{"compound": "B2 NaCl", "space_group": "Pm-3m", "method": "DFT (PBE)", "volume [Å³/atom]": 21.6, "experimental value": "NaCl (Fm-3m): volume = 22.19 Å³/atom (diffraction)"}
{"compound": "L12 Ni₃Pd", "method": "r2SCAN meta-GGA", "calculated band gap [eV]": 0.00}